Calculated properties

crystal & symmetry & case & experiment & theory & remark & result \\
\hline
PtPdSi2 & Pmn21 & -3% uniaxial strain along [010] & - & DFT (PBEsol) & - & volume 14.6 Å³/atom \\
rhombohedral Al2CoB6 & R-3m, No. 166 & - & - & DFT (PBEsol) & - & volume 8.1 Å³/atom \\
trigonal Mo2S3Se & P3m1, No. 156 & +3% biaxial strain in the (0001) plane & Mo2S3Se (alloy, P63/mmc): optical gap 1.79 eV (1 layer, photoluminescence) & PBE0@PBE & - & computed band gap 1.43 eV \\
hexagonal Mg3Sr & P63/mmc, No. 194 & +2.25% biaxial strain in the (0001) plane, other dimensions held & - & r2SCAN meta-GGA & doubtful & energy relative to the unstrained cell 4.222 meV/atom \\
WSe2 & - & sheet & - & r2SCAN meta-GGA & - & lowest optical phonon at the zone centre (negative if imaginary) 173.2 cm⁻¹ \\
tetragonal HfS2 & P42/nmc, No. 137 & - & - & PET-MAD-S 1.6 (machine-learned potential) & - & energy of formation -1.55 eV/atom \\
WMo3S8 & Pmm2 & +3% biaxial strain in the (010) plane & - & HSE06@PBE & - & computed band gap 0.88 eV \\
tetragonal Al2NiNb & I-4m2, No. 119 & -1% uniaxial strain along [100] & - & revTPSS & - & volume 14.5 Å³/atom \\